First-principles data

Task: estimate the PBEsol result for V3Te4 (C2/m) (under +1.5% shear between [100] and [010]).
Answer: net magnetic moment 0.3 μB per atom

Q: What does MS-B86bl give for Al4NiCo2Ir (R-3m)?
A: The net magnetic moment is 0.2 μB per atom.

Task: estimate the rVV10+SOC result for UNI (P4/nmm).
Answer: net magnetic moment 0.6 μB per atom

Task: estimate the PBEsol result for Ni4Fe3Mo2 (C2/m).
Answer: net magnetic moment 0.5 μB per atom

Q: What does rSCAN give for VPbO2H (P4/mmm)?
A: The net magnetic moment is 0.0 μB per atom.

Task: estimate the PBEsol+SOC result for MnPd (P4/mmm) (+1% biaxial strain in the (001) plane) (remark: not the ground state).
Answer: net magnetic moment 2.2 μB per atom

Task: estimate the HSE06 result for Ni3Mg5O8 (R-3m) (up-up-down magnetic order).
Answer: net magnetic moment 0.1 μB per atom

Task: estimate the TM result for ErPtO2 (R-3m).
Answer: net magnetic moment 0.8 μB per atom

Q: What does mBEEF give for rambergite (MnS) (at 3 GPa) (remark: not the ground state)?
A: The net magnetic moment is 2.5 μB per atom.

As measured, unstrained Fe3S4 (Fd-3m) has a saturation moment per atom of 0.5343 μB (powder, 5 K, magnetometry).
Task: estimate the r²SCAN+rVV10 result for Fe3S4 (C2/m) (on the lattice of Fe3Se4).
Answer: net magnetic moment 0.9 μB per atom

Q: What does SCAN+rVV10 give for Fe8Ir (I4/mmm)?
A: The net magnetic moment is 2.4 μB per atom.

Q: What does r2SCAN give for defect chalcopyrite Ga2MnSe4 (+1% strain applied along the [001] axis)?
A: The net magnetic moment is 0.7 μB per atom.

Q: What does r2SCAN give for Rh2CoFe5 (I4/mmm)?
A: The net magnetic moment is 2.3 μB per atom.

Q: What does HSE12s give for MnNi5 (P-62m) (-0.75% biaxial strain in the (0001) plane)?
A: The net magnetic moment is 1.6 μB per atom.

Q: What does PBEsol give for PdPt3Fe4 (Pmmm)?
A: The net magnetic moment is 1.6 μB per atom.

Q: What does r2SCAN give for Co2Mg3 (P-3m1)?
A: The net magnetic moment is 0.6 μB per atom.